| Crystal | Symmetry | Case | Functional | Calculated VBM–CBM gap [eV] | observed |
|---|---|---|---|---|---|
| BrCsI2Pb | P4/mmm, tetragonal | - | GW (G0W0 from PBE) | 1.98 | - |
| C5Ta4W | I4/m, tetragonal | +4.5% [001] uniaxial strain | LDA (VWN) | 0.00 | - |
| ordered Mg0.75Zn0.25O | C2/m, monoclinic | (001) plane strained biaxially by -3.6% | PBEsol | 3.51 | - |
| ordered Si0.5Ge0.5O2 | P2_1, monoclinic | (001) plane strained biaxially by -3% | HSE06 | 6.24 | - |
| Sr2ZrSnO6 | P4/mbm | - | HSE06@PBE | 4.63 | - |
| MgO2Sr | P4/mmm, tetragonal | - | PBEsol | 1.85 | - |
| CsI6RbSn2 | P4/mmm, tetragonal | - | HSE06@PBE | 0.78 | Cs0.5Rb0.5SnI3 (alloy, Pnma): band gap = 1.5 eV (film, photoluminescence peak) |
| B2NAs | Pmm2 | - | HSE06@PBE | 1.36 | - |